Compound & Symmetry & System & Method & Remark & Result & measured \\
\hline
ε-tantalum mononitride & P$\bar{6}$2m & -3% isotropic strain within the (0001) plane & SevenNet-0 (machine-learned potential) & - & cell volume per atom 11 Å3/atom & unstrained TaN (P-62m): volume 11.34 Å³/atom (diffraction) \\
CdCl$_2$ (cadmium(II) chloride) & R$\bar{3}$m & +1.5% uniaxial strain parallel to [1$\bar{1}$00] & PET-OMat-S+D3(BJ) (machine-learned potential) & - & lowest q = 0 optical phonon frequency ν$_{opt}$ (minus sign if imaginary) 124.2 cm-1 & - \\
AuNaC$_2$N$_2$ & R$\bar{3}$ & (0001) biaxial strain, ε$_∥$ = +1%, ε$_⊥$ = 0 & HSE06@PBE & - & calculated VBM–CBM gap 2.2 eV & - \\
ordered Sn$_{0.75}$Si$_{0.25}$S$_2$ & Immm & - & DFT-PBE & - & ρ$_{calc}$ 3.881 g cm⁻³; avg. NN distance r$_{NN}$ 2.418 Å; length of lattice vector a 7.336 Å; b-axis length 8.642 Å; c-axis lattice parameter 8.646 Å & - \\
GaAlNP & Pmm2 & +1.5% uniaxial strain along [100], other dimensions held & DFT-PBEsol & doubtful & N(E) within ~0.2 eV of E$_F$ 0.041 states/eV per atom & - \\
NbSiC$_2$ & P3m1 & - & DFT-PBEsol & - & cell volume per atom 12 Å3/atom & - \\
IrAl2 & P4/mmm & - & revPBE & - & single-crystal elastic constant C13 80.07 GPa; single-crystal elastic constant C33 382.4 GPa; single-crystal elastic constant C44 59.21 GPa & - \\
Sn$_5$Li$_{13}$ & P$\bar{3}$m1 & +1.6% uniaxial deformation along [1$\bar{1}$00], cell otherwise fixed & DFT-PBE & - & N(E) within ~0.4 eV of E$_F$ 0.185 states/eV per atom & - \\
NiAgAsCl & R3m & +0.75% isotropic strain within the (0001) plane & DFT-PBEsol & - & relative change in the (0001) interplanar spacing -0.546 % & - \\
VS$_2$ (vanadium(IV) sulfide) & - & sheet, +3% equibiaxial in-plane strain & DFT-PBE & - & largest single-site spin moment (m$_{max}$) 0.944 Bohr magnetons; E$_{strain}$ 19.55 meV per atom; avg. in-plane σ$_{2D}$ (tension > 0) 3.505 N/m & - \\
Sn$_2$Ge$_5$Si$_5$ & P3m1 & - & DFT-PBEsol & - & calculated VBM–CBM gap 0.0 eV & - \\
Zr$_2$ScKO$_6$ & Pmm2 & - & LAK & doubtful & orientationally averaged effective hole mass (harmonic average) 2.311 m₀ & - \\